Calculations on hexagonal Co1 Pd1 (P6̄m2) with revTPSS yield an atomic volume of 12.8 Å³/atom. Calculations on rhombohedral Al2 C3 Si2 Ta3 (R3m) with PET-OMAD-S (machine-learned potential) yield an atomic volume of 12.7 Å³/atom. Calculations on tetragonal Rh1 Y2 Zn1 (P4/mmm) with PBEsol yield an atomic volume of 20.5 Å³/atom. With PBEsol, we obtain for orthorhombic ordered TiSi₀.₇₅Ge₀.₂₅ (Pmmm) ((010) in-plane biaxial strain of -2%) an atomic volume of 14.3 Å³/atom. With MACE-MPA-0 (machine-learned potential), we obtain for rhombohedral Co1 Mn2 Ni1 Sb2 (R3m) ((112̄0) in-plane biaxial strain of -0.8%) an atomic volume of 16.9 Å³/atom. Calculations on orthorhombic Cd3 In1 (Immm) (+0.8% uniaxial strain parallel to [100]) with PET-MAD-S 1.6 (machine-learned potential) yield an atomic volume of 23.4 Å³/atom. With PBE, we obtain for monoclinic Nb1 Ta1 Te5 (Pm) (P = 2 GPa) an atomic volume of 34.6 Å³/atom. Calculations on rhombohedral Ge1 Hf1 O6 Zn2 (R3) ((0001) in-plane biaxial strain of +1.6%) with PET-OMat-S+D3(BJ) (machine-learned potential) yield an atomic volume of 11.0 Å³/atom. With MACE-MPA-0 (machine-learned potential), we obtain for orthorhombic Ga1 In1 Se1 Te1 (Ima2) an atomic volume of 29.5 Å³/atom. With LDA, we obtain for monoclinic In1 N8 Sc6 Y1 (C2/m) an atomic volume of 11.5 Å³/atom. With PBE, we obtain for wurtzite indium phosphide an atomic volume of 26.3 Å³/atom. Measurements on InP (F-43m) find a volume of 25.03 Å³/atom (diffraction). With PBE, we obtain for CsCl-type IrAl an atomic volume of 13.7 Å³/atom. With PBE, we obtain for cubic strontium titanate (Pm3̄m) (+1.5% uniaxial strain parallel to [111]) an atomic volume of 12.3 Å³/atom. Measurements on unstrained SrTiO3 (Pm-3m) find a volume of 11.85 Å³/atom (diffraction). With rev-vdW-DF2, we obtain for monoclinic Al1 B3 N4 (Pm) (-2% uniaxial strain parallel to [100]) an atomic volume of 7.5 Å³/atom. With r2SCAN+D3(BJ), we obtain for rhombohedral ordered Ga₀.₇₅Al₀.₂₅Sb (R3m) (+1% uniaxial strain parallel to [0001]) an atomic volume of 28.8 Å³/atom. With GFN1-xTB (tight binding), we obtain for silver an atomic volume of 18.9 Å³/atom. Experimentally, it has a volume of 16.87 Å³/atom (diffraction). Calculations on In2GaAlS6 (P-6m2) (at 1 GPa) with PBEsol yield an atomic volume of 20.4 Å³/atom. With PBE, we obtain for vacancy-ordered double perovskite cesium hexachloroplatinate (Fm3̄m) an atomic volume of 30.1 Å³/atom. Experimentally, it has a volume of 29.41 Å³/atom (diffraction). Calculations on tetragonal ordered InP₀.₈Sb₀.₂ (I4̄m2) (+2% uniaxial strain parallel to [100]) with PBEsol yield an atomic volume of 27.3 Å³/atom. With rev-vdW-DF2, we obtain for AuO2 (R-3m) an atomic volume of 12.7 Å³/atom. Calculations on hexagonal Br1 F1 Mg1 (P6₃/mmc) (+1.2% uniaxial strain parallel to [11̄00]) with CHGNet 0.3.0 (machine-learned potential) yield an atomic volume of 23.2 Å³/atom. Calculations on orthorhombic Ge5 Si1 (Imm2) (-3% uniaxial strain parallel to [100]) with LDA yield an atomic volume of 21.0 Å³/atom. With PBEsol, we obtain for Cd5S3Se2 (R3m) (+2% biaxial strain in the (0001) plane) an atomic volume of 26.6 Å³/atom. With PBEsol, we obtain for monoclinic ordered Ge₀.₇₅Sn₀.₂₅ (Cm) an atomic volume of 25.7 Å³/atom. With r²SCAN, we obtain for monoclinic C1 N2 Nb1 Ta2 (Pm) (+1.5% uniaxial strain parallel to [010]) an atomic volume of 11.8 Å³/atom. Calculations on tetragonal Ba1 Hf2 O6 Sr1 (P4/mmm) with PET-MAD-S 1.6 (machine-learned potential) yield an atomic volume of 14.2 Å³/atom. With LDA, we obtain for Mg3As2 (Pn-3m) an atomic volume of 23.2 Å³/atom. As measured, Mg3As2 (Pn-3m) has a volume of 22.70 Å³/atom (diffraction). Calculations on willemite-II Si3N4 (I-43d) (-1% biaxial strain in the (001) plane) with PBEsol yield an atomic volume of 9.5 Å³/atom. Experimentally, unstrained Si3N4 (P63/m) has a volume of 10.40 Å³/atom (295 K, diffraction). With SevenNet-l3i5 (machine-learned potential), we obtain for monoclinic N7 Sc4 Y3 (Cm) ((001) in-plane biaxial strain of -2%) an atomic volume of 12.6 Å³/atom. With PBE, we obtain for rhombohedral K1 Li1 Nb2 O6 (R32) an atomic volume of 12.3 Å³/atom. Calculations on InAlO3 (R32) with SevenNet-0 (machine-learned potential) yield an atomic volume of 10.9 Å³/atom. With PBEsol, we obtain for Cs2Tl2I3Cl3 (R3m) (+1% biaxial strain in the (0001) plane) an atomic volume of 40.2 Å³/atom.